Crystal, Symmetry, System, Method, Remark, Result, experiment
La1 S5 Si1 Y1, P4/nmm, -, r2SCAN+rVV10, -, average volume per atom 21.1 A^3/atom, -
Co3 Hf1 Mn3 Ru1, R3̄m, -, r²SCAN, -, formation enthalpy -0.20 eV/atom, -
Cr1 Mo1 N5 Sc2, P2₁/c, -, r²SCAN, -, average volume per atom 10.6 A^3/atom, -
Cd12 Na2 S13 Se2, P1, -, HSE06, -, calculated minimum direct energy gap 1.31 eV; calculated SOC-corrected band gap 1.31 eV, -
Ni1 Pt1 S2, P2/m, -, r2SCAN+rVV10, -, formation enthalpy -0.49 eV/atom, -
In2AlN2, P-4, -, r²SCAN, -, magnetic moment per atom 0.00 μ_B/atom, -
Cu3 Nb2 O8, P1̄, -, r2SCAN+U, -, shear modulus μ 55 GPa; Young's modulus (Y) 143 GPa, -
Cu3 Mn2 O6 Sb1, C2/m, -, r2SCAN+U, -, average volume per atom 12.9 A^3/atom, -
CsPO3, P-421c, -, r2SCAN0, -, formation enthalpy -2.48 eV/atom, "CsPO3 (P21/c): formation enthalpy -1241 kJ/mol (298.15 K, National Bureau of Standards evaluation)"
o-LiBH₄, -, -, HSE06, -, calculated minimum direct energy gap 8.43 eV, -
Ba1 Ni1 Te3, Pm3̄m, -, r²SCAN, -, formation enthalpy -0.72 eV/atom, -
O10 Rh3 V2, P4₂/mnm, -, r2SCAN+rVV10, -, calculated E_gap 0.00 eV, -
Ge1 Ir2 O7, P4₂/mnm, -, r2SCAN+rVV10, -, formation enthalpy -1.11 eV/atom, -
ZrWOs, Imma, -, r²SCAN, -, formation enthalpy -0.33 eV/atom, -
NiPd6B, R-3, -, r²SCAN, the magnetic order is undecided, highest magnetic moment on any atom 1.10 μB; net magnetization 0.13 T; magnitude of the spin polarisation P at the Fermi energy 40 %; min(E_non-FM) − EFM 4 meV per magnetic atom, -
NdTi5Sb, R3m, -, r²SCAN, -, average volume per atom 21.6 A^3/atom, -
Ge7 P16 Sn1, Pm, -, GW (G₀W₀@r2SCAN), -, calculated E_gap 1.92 eV, -
Cs9(CN)2I7, P2/m, -, HSE06, -, calculated E_gap 4.92 eV, -
O5 Sr2 Te1, C2/c, -, r²SCAN, -, calculated E_gap 3.00 eV, -
C2 Co1 Na2 O6, R3̄, bands: r2scan, r²SCAN, -, bandwidth W of the frontier d manifold 2.14 eV; largest hopping integral in the frontier d bands 0.137 eV; on-site energy spread within the frontier d manifold 1.77 eV, -
polylithionite-1M (KLi₂AlSi₄O₁₀F₂), C2, -, r2SCAN+rVV10, -, average volume per atom 11.2 A^3/atom, -
Ba2 Bi2 O1 Se4, P2₁2₁2₁, -, r²SCAN, -, formation enthalpy -1.51 eV/atom, -
NiAs-type MgTe, P6₃/mmc, compare: structure, RPBE against the same structure relaxed again, -, RPBE energy above the lower-energy polymorph in the attempt's report 85 meV atom⁻¹, -
Au2 Ra1 S2, I4₁/amd, -, r²SCAN, -, mass per unit volume 7.92 g/cm3; energy relative to competing phases -80 meV atom⁻¹; cohesive energy 3.90 eV/atom, -